DFT results

1. 3C-SiC (F$\bar{4}$3m, cubic), +1% uniaxial strain parallel to [110]: DFT (LDA) calculated band gap 1.26 eV; vs experiment: unstrained SiC (β (cubic, diamond-type), F-43m): band gap 2.2 eV
2. NbP (P$\bar{6}$m2, hexagonal): DFT-r2SCAN cell volume per atom 16.0 Å3/atom
3. NaGe3 (Pm-3m): PBE+D3(BJ) (remark: without LO-TO splitting) highest phonon wavenumber at q = 0 (without LO–TO splitting) 235 cm^-1
4. NbVSi (P3m1): DFT-r2SCAN mean density of states in a window of roughly ±0.2 eV centred on E$_{F}$ 0.526 states/eV per atom, mean Fermi speed 4.819 10⁵ m/s, isotropically averaged Drude plasma energy 5.029 eV, intraband plasma frequency ω$_{p}$ (E ∥ ab) 5.275 eV, bare c-axis plasma frequency ω$_{p}$,c 4.497 eV, product of resistivity and electron mean free path, averaged over directions 11.44 10⁻¹⁶ Ω m²
5. ZrTa2C3 (P-3m1): DFT-PBEsol cell volume per atom 11.5 Å3/atom
6. Si2N2O (Cmc21), +2% uniaxial strain along [010]: DFT-PBEsol longest Si–neighbour distance in the first coordination sphere 1.742 angstrom, mean transverse normal strain -0.346 %
7. Ti (Fm$\bar{3}$m, cubic): DFT-r2SCAN mean density of states in a window of roughly ±0.2 eV centred on E$_{F}$ 1.570 states/eV per atom, mean Fermi speed 3.472 10⁵ m/s, isotropically averaged Drude plasma energy 5.646 eV, product of resistivity and electron mean free path, averaged over directions 5.935 10⁻¹⁶ Ω m²; vs experiment: Ti (P63/mmc): plasma energy 2.52 eV (Drude fit by eye to infrared optical constants)
8. CdBeSSe (P3m1, trigonal), biaxial ε$_{∥}$ = -1.2%, (0001) plane: DFT-PBEsol strain energy E$_{s}$ 2.216 meV atom⁻¹, average in-plane stress (σ$_{xx}$ + σ$_{yy}$)/2 (tensile > 0) -1.315 GPa
9. wurtzite GaP (P63mc): DFT-PBEsol cell volume per atom 20.1 Å3/atom; vs experiment: GaP (F-43m): volume 20.24 Å³/atom (diffraction)
10. ZrHfCN (P3m1, trigonal): DFT-r2SCAN resistivity ρ at 300 K 29.4 μΩ cm
11. antifluorite Na$_{2}$Se: PBE+D3(BJ) calculated band gap 2.04 eV
12. C40 CrSi$_{2}$: HSEsol calculated minimum direct band gap 1.588 eV; vs experiment: smallest direct gap 0.67 eV (optical absorption)
13. AuGaO2 (P63/mmc): DFT (LDA) cell volume per atom 11.6 Å3/atom
14. ScAlN2 (R3m): PET-OMAD-S (machine-learned potential) (remark: without LO-TO splitting) highest phonon wavenumber at q = 0 (without LO–TO splitting) 689 cm^-1
15. rock-salt TaC: DFT-PBE mean density of states in a window of roughly ±0.2 eV centred on E$_{F}$ 0.320 states/eV per atom, mean Fermi speed 9.473 10⁵ m/s, isotropically averaged Drude plasma energy 8.190 eV, product of resistivity and electron mean free path, averaged over directions 7.001 10⁻¹⁶ Ω m²; vs experiment: plasma energy 7.9 eV (fit to optical phase data)
16. O3-NaRhO2 (R-3m), +2% biaxial strain in the (0001) plane: DFT-PBEsol out-of-plane strain normal to (0001) -1.752 %
17. NiMgP (F$\bar{4}$3m, cubic): DFT (LDA) cell volume per atom 13.8 Å3/atom
18. InBPSb (R3m, rhombohedral), biaxial ε$_{∥}$ = -1.5%, (0001) plane: r2SCAN+rVV10 hole eff. mass (directional harmonic avg.) 0.176 m₀, strain energy E$_{s}$ 5.701 meV atom⁻¹, average in-plane stress (σ$_{xx}$ + σ$_{yy}$)/2 (tensile > 0) -2.795 GPa
19. ordered Mg$_{0.5}$Zn$_{0.5}$O (P3m1, trigonal), biaxial ε$_{∥}$ = +1.5%, (0001) plane: DFT (LDA) strain energy E$_{s}$ 3.177 meV atom⁻¹, average in-plane stress (σ$_{xx}$ + σ$_{yy}$)/2 (tensile > 0) 2.583 GPa
20. zinc-blende ZnS, biaxial ε$_{∥}$ = +0.8%, (001) plane: DFT-r2SCAN cell volume per atom 19.7 Å3/atom; vs experiment: unstrained ZnS (F-43m): volume 19.09 Å³/atom (diffraction)
21. MoVC2 (P-3m1): DFT (LDA) calculated band gap 0.00 eV
22. SnOS (P2$_{1}$3, cubic): mBJ hole eff. mass (directional harmonic avg.) 1.403 m₀
23. Nb (Im-3m), -3% uniaxial strain along [110]: GFN1-xTB (tight binding) cell volume per atom 19.0 Å3/atom; vs experiment: unstrained Nb (Im-3m): volume 17.98 Å³/atom (diffraction)
24. Mo2Al3 (I4/mmm): DFT-PBEsol in-plane ρ$_{0}$ × λ (⊥ c) 11.39 10⁻¹⁶ Ω m², ρλ along the c-axis 13.95 10⁻¹⁶ Ω m², Poisson's ratio from the Hill-averaged bulk and shear moduli 0.315
25. tetragonal PbTiO3 (P4mm), at 15 GPa: DFT (LDA) cell volume per atom 11.1 Å3/atom; vs experiment: PbTiO3 (P4mm) at ambient pressure: volume 12.67 Å³/atom (158 K, diffraction)
26. cubic CdSe (F$\bar{4}$3m, cubic), biaxial ε$_{∥}$ = +1.6%, (001) plane: DFT-PBEsol crystallographic density D$_{x}$ 5.584 g cm⁻³, average nearest-neighbor distance 2.645 angstrom, minimum first-shell coordination distance d$_{min}$ of Se 2.645 angstrom, longest Se–neighbour distance in the first coordination sphere 2.645 angstrom, out-of-plane strain normal to (001) -2.365 %; vs experiment: unstrained CdSe (zinc blende, F-43m): density 5.66 g/cm³
27. ordered Ta$_{0.5}$Nb$_{0.5}$C (P$\bar{3}$m1, trigonal): DFT-PBEsol cell volume per atom 11.6 Å3/atom
28. Ru2Pt (P-3m1): DFT-PBEsol K$_{0}$ 315 GPa
29. YGaN$_{2}$ (P$\bar{4}$m2, tetragonal): DFT-PBEsol Debye temperature derived from elastic moduli 341.7 K
30. dolomite MgCaC$_{2}$O$_{6}$ (R$\bar{3}$, rhombohedral), biaxial ε$_{∥}$ = -3%, (0001) plane: DFT-PBEsol wavenumber of the lowest-lying optical phonon at the Brillouin zone centre (negative if imaginary) 120.7 cm^-1, isotropic average of the lattice thermal conductivity tensor at 300 K 6.417 W/(m·K), lattice thermal conductivity perpendicular to the c axis at 300 K 6.803 W/(m·K), c-axis lattice thermal conductivity at 300 K 5.644 W/(m·K), κ$_{l}$,avg (300 K, no isotope scattering) 6.451 W/(m·K); vs experiment: unstrained MgCaC2O6 (dolomite, R-3): thermal conductivity 5.5 W/(m K) (polycrystal, 298 K, average over crystal orientations), thermal conductivity 4.7 W/(m K) (single crystal, in the basal plane, 298 K), thermal conductivity 4.3 W/(m K) (single crystal, along c, 298 K)
31. Cu$_{2}$TaHf (P$\bar{6}$m2, hexagonal): DFT-PBEsol K$_{0}$ 144 GPa
32. Al$_{5}$MoTi$_{2}$ (P4/mmm, tetragonal): DFT-PBEsol C$_{44}$ 96.33 GPa, Poisson's ratio from the Hill-averaged bulk and shear moduli 0.278